calcium metavanadate (space group No. 62) was studied in DFT-r2SCAN, where its density equals 3.80 g/cc, its energy relative to competing phases equals 16 meV/atom and its E_coh equals 5.96 eV/atom. Within DFT-r2SCAN, BN (space group F-43m) is found to have a V/N of 6 Å³/atom. In the lab, it shows a volume of 5.91 Å³/atom (diffraction). BaNdEuNbO6 (space group P-1) was studied in DFT-r2SCAN (remark: 4f moments left out; the magnetic order is undecided), where its maximum on-site magnetic moment equals 6.69 μ_B, its saturation magnetisation μ_0M_s equals 0.00 T and its energy by which FM order is favored over the best competing order equals -1 meV per magnetic atom. The (130) facet of Ga9Cu2Y3 (space group No. 71) was studied in DFT-r2SCAN, where its γ_surf equals 1.0 J/m². Within optB86b-vdW, NdTe2Se (space group No. 63) is found to have a V/N of 29 Å³/atom. In experiments on it, the volume is 28.31 Å³/atom (diffraction). Within DFT-HSE06, InNb3O9 (space group P21) is found to have a calculated E_g (direct) of 4.42 eV and a calculated band gap with SOC of 4.29 eV. The (010) surface of BaMg2F6 (space group Pnma) was studied in DFT-r2SCAN, where its γ_surf equals 0.6 J/m². Within r2SCAN+rVV10, Bi4Ca3 (space group No. 220) is found to have a ΔE_f of -0.6 eV/atom. Within DFT-HSE06, In2CuLiTe4 (space group No. 82) is found to have a calculated E_g (direct) of 1.57 eV and a calculated band gap with SOC of 1.30 eV. Within G₀W₀@r2SCAN, Zn2SiSe4 (space group I-42m) (start: r²SCAN) is found to have a minimum direct gap from r²SCAN-based G₀W₀ of 3.68 eV and a ΔE_g (direct minus fundamental, G0W0 from r²SCAN) of 0.13 eV. Within DFT-HSE06, ordered Zr0.5Ti0.5O2 (space group No. 13) is found to have a calculated E_g (direct) of 5.15 eV, a density of 5.35 g/cc and an energy relative to competing phases of 20 meV/atom. Experiment gives Zr0.5Ti0.5O2 (alloy, Pbcn) a band gap of 3.65 eV (diffuse reflectance at room temperature). Experiment gives Zr0.5Ti0.5O2 (orthorhombic, Pbcn) a density of 5.15 g/cm³ (theoretical density from unit cell). Within DFT-HSE06, B3 aluminum arsenide is found to have a calculated E_g (direct) of 2.93 eV and a calculated band gap with SOC of 1.98 eV. In experiments on AlAs (F-43m), the smallest direct gap is 3.03 eV (zinc blende, 300 K) and the band gap is 2.16 eV. orthorhombic perovskite CrCaO3 was studied in r2SCAN+U+rVV10, where its maximum on-site magnetic moment equals 1.62 μ_B, its saturation magnetisation μ_0M_s equals 0.00 T and its energy by which FM order is favored over the best competing order equals -17 meV per magnetic atom. Experiment gives CrCaO3 (Pnma) an ordered moment of 1.2 μB (perovskite, for Cr, quoted experimental value). Within DFT-r2SCAN, SnRu2La2 (space group No. 15) is found to have a total magnetic moment per atom of 0.0 μB per atom. FePd8 (space group I4/mmm) was studied in a learned potential, where its minimum ΔE_swap for one atom pair (MLIP energies and geometries, no DFT relaxation) equals 0.27 eV and its MLIP energy of the most stable alternative ordering relative to the crystal (smallest cells, or any cell if clearly below the crystal, relaxed with the MLIP but not DFT) equals 4 meV/atom. Nb3O2Te4 (space group No. 12) was studied in r2SCAN+rVV10, where its V/N equals 24 Å³/atom. Within r2SCAN+U, Ti2Ni3Li5O10 (space group No. 2) is found to have a shear modulus of 84 GPa and a Young's modulus (Y) of 210 GPa. Interstitial Se in Tl2HfO3 (space group P21/m) was studied in the study of a defect in HSE06 (with r2SCAN+rVV10's lattice and size correction), where its depth of the defect donor level from the conduction band edge (HSE06 hybrid functional) equals 0.82 eV and its HSE06 trap depth of the deepest defect level, relative to the nearest band edge equals 0.82 eV. Cd3AsO7B (space group No. 33) was studied in DFT-r2SCAN, where its ε_elec from r2SCAN equals 3.50. CuI3 (space group P2/c) was studied in r2SCAN+rVV10, where its bulk elastic modulus equals 18 GPa. Tl2MgC2O6 (space group No. 148) was studied in DFT-HSE06, where its calculated E_g (direct) equals 4.53 eV and its calculated band gap with SOC equals 3.46 eV. Zr2B (space group No. 136) was studied in DFT-r2SCAN, where its ΔE_f equals -0.3 eV/atom. 1T-manganese diselenide (space group No. 164) was studied in DFT-r2SCAN, where its density equals 5.32 g/cc, its energy relative to competing phases equals -30 meV/atom, its E_coh equals 3.44 eV/atom and its DOS at the Fermi level equals 0.25 per eV per atom. BeZnO2 (space group No. 122) was studied in DD-r2SCANH with spin-orbit coupling, where its minimum direct energy gap less the fundamental gap with the dielectric-dependent hybrid DD-r²SCANH equals 0.00 eV. Within r2SCAN+U, LuWO4 (space group Cmmm) is found to have a density of 9.27 g/cc and an energy relative to competing phases of 40 meV/atom. Within DFT-r2SCAN, the (110) facet of Ga2Zr2Mg (space group No. 127) is found to have a γ_surf of 1.9 J/m². Within DFT-r2SCAN, CdAl4Sb4Te (space group Cm) (no spin) is found to have a ΔE_f of -0.3 eV/atom. Within DFT-r2SCAN, RuHoGe (space group No. 62) is found to have a density of 10.23 g/cc, an energy relative to competing phases of 49 meV/atom and a DOS at the Fermi level of 0.75 per eV per atom. Al4Sb3As (space group I-42m) was studied in r2SCAN+rVV10, where its total magnetic moment per atom equals 0.0 μB per atom. Within RPBE, the (111) facet of nickel (space group No. 225) is found to have a DFT (RPBE) adsorption energy for N* of 0.18 eV. Sn3As4 (space group No. 215) was studied in r2SCAN+rVV10, where its bulk elastic modulus equals 45 GPa. Within r2SCAN+rVV10, VMn2O5 (space group No. 15) is found to have a shear modulus of 54 GPa and a Young's modulus (Y) of 140 GPa.